Formula & Space group & System & Theory & Remark & Result & experimental value \\
\hline
Ni5B2 & Cmmm & - & HSE & - & density of states within about 0.2 eV of the Fermi level 0.316 states/eV per atom; spin polarisation near the Fermi level -24.86 %; largest spin moment on one atom 1.040 μB & - \\
TlMnF3 & Pm-3m & +1% uniaxial strain along [001] & GGA-PBEsol & - & volume 14.9 Å³/atom & - \\
potassium lanthanum sulfide & R3̄m & - & LDA & - & calculated band gap 2.47 eV & KLaS2 (R-3m): band gap 3.82 eV (doped, band edge in photoluminescence excitation) \\
Ir8 Ni3 & C2/m & under uniaxial strain of +1.5% in the [001] direction, other dimensions fixed & r²SCAN & - & density of states within about 0.4 eV of the Fermi level 1.179 states/eV per atom; energy relative to the unstrained cell 4.540 meV/atom; uniaxial stress, positive in tension 7.252 GPa & - \\
Fe13 Ge3 & Pm3̄m & uniaxially strained by +1.5% along [110] & mBEEF & - & net magnetic moment 2.07 μB/atom & - \\
C₂H₆Zn & P2₁/c & - & r2SCAN+D3(BJ) & - & lattice constant a 3.842 Å; lattice constant b 6.666 Å; lattice constant c 7.431 Å; density 1.901 g/cm³; mean distance to the nearest neighbour 1.185 Å; β of the conventional cell 118.8 ° & a = 7.457 Å (single crystal, 150 K, single-crystal X-ray diffraction, on the paper's own axes) \\
Ga1 Ru2 W1 & P4/mmm & - & GGA-PBEsol & - & volume 13.9 Å³/atom & - \\
Nb1 Ru8 & I4/mmm & - & PET-MAD-S 1.6 (machine-learned potential) & without LO-TO splitting & highest zone-center phonon frequency 215 cm-1 & - \\
Bi1 O1 Sb1 Zn1 & P4/nmm & - & MACE-MPA-0 (machine-learned potential) & - & formation energy -0.52 eV/atom & - \\
Al1 Cr2 La1 O6 & R3 & - & HSEsol & not the ground state; without LO-TO splitting & highest zone-center phonon frequency 755 cm-1 & - \\
As1 O6 Sb1 Sr1 & P312 & - & GGA-PBEsol & - & volume 13.6 Å³/atom & - \\
Nb2BiS6 & C2/m & - & GGA-PBEsol & - & elastic Debye temperature 283.6 K & - \\
Ga1 Se1 Te1 Tl1 & P6̄m2 & -1.5% (0001) biaxial strain & r2SCAN0 & - & calculated smallest direct gap 0.999 eV & - \\
scandium(III) sulfide & Fddd & uniaxially strained by -1.6% along [001] & GGA-PBEsol & - & volume 20.4 Å³/atom & - \\
Sc3 Sn1 & Pm3̄m & - & GGA-PBEsol & - & refractive index at 589 nm 2.556; extinction coefficient at 193 nm 2.384 & - \\
Mo1 Ni2 Zn1 & P4/mmm & - & PET-OMat-S (machine-learned potential) & - & volume 12.6 Å³/atom & - \\